{"formula": "AgP2VSe6", "sg": "C2", "case": "2D sheet, 1L", "xc": "r2SCAN+D3(BJ)", "remark": "doubtful: the cells may differ in a second way, such as a distortion that only some of them made, so their differences needn't come from the stated change", "ΔE_f [eV atom⁻¹]": -0.31}
{"formula": "Mg2PtSi", "sg": "P63/mmc", "xc": "LDA", "average volume per atom [Å3/atom]": 16.4, "experimental value": "volume 16.73 Å³/atom (diffraction)"}
{"formula": "CdSiN2", "sg": "R3m", "case": "neutral point defect v_N (4-fold site), 28-site supercell, all Δμ = 0 relative to the elemental phases", "xc": "PBE", "formation energy E_f [eV]": -0.37}
{"formula": "ZnSb2O4", "sg": "P42/mbc", "xc": "PBE0@PBE", "computed max. energy gap near E_F [eV]": 4.342, "computed energy gap between occupied and unoccupied states [eV]": 4.342}